Calculated properties

Formula; Symmetry; System; Method; Remark; Result; measured
Cs2RbFeF6; I4/m; -; DFT (PBEsol); -; net magnetic moment μ 0.5 μB per atom; -
triclinic CuWO4; P-1; +1% uniaxial strain along [001]; SOGGA; -; cell volume per atom 11 Å³ per atom; unstrained CuWO4 (P-1): volume = 11.10 Å³/atom (diffraction)
BaCu2O2; I41/amd; -; rigid-ion Morse (force field); doubtful: it relaxed to a cell whose proportions differ from the given one's by over 8%; cell volume per atom 16 Å³ per atom; volume = 16.48 Å³/atom (diffraction)
cubic Pd3In; Pm-3m; uniaxial [111] strain of +1.6%, laterally clamped; HSE03; -; "density of states within about 0.2 eV of the Fermi energy 0.513 states/eV per atom; Fermi-surface average of vF 5.374 10⁵ m/s"; -
monoclinic C2CuN2Se2; P21/c; fixed C2HgN2Se2 cell; PBEsol+DMFT; -; "largest long-lived d-shell local moment in the paramagnetic state 0.045 μ_B; max. instantaneous d moment 0.367 μ_B; mass enhancement factor 1.008"; -
tetragonal WTa5Al2; P-4m2; -; MACE-MPA-0 (machine-learned potential); -; heat of formation -0.2 eV atom⁻¹; -
tetragonal Ba2Ca2SbBiSe; I4mm; -; DFT (r2SCAN); -; harmonic mean of the directional hole effective masses 0.460 m₀; -
In2S3; R-3c; -0.75% uniaxial strain along [0001]; r2SCANh; -; computed band-gap energy 1.7 eV; unstrained In2S3 (β, I41/amd): band gap = 2.0 eV
orthorhombic InAl6P2As5; Imm2; -; PET-OMAD-S (machine-learned potential); without LO-TO splitting; highest phonon wavenumber at q = 0 (without LO–TO splitting) 431 cm^-1; -
cubic IrPb2; Fm-3m; -; LDA (VWN); -; "density of states within about 0.2 eV of the Fermi energy 0.419 states/eV per atom; Fermi-surface average of vF 7.383 10⁵ m/s"; -
trigonal Ga3AlSe3S; P3m1; -; r2SCAN+rVV10; -; median energy of optical transitions 5.442 eV; -
orthorhombic IrNi4; Immm; -; DFT (r2SCAN); -; "density of states within about 0.2 eV of the Fermi energy 1.269 states/eV per atom; spin polarization around the Fermi energy -50.98 %; max. atomic spin moment ms 0.856 μ_B"; -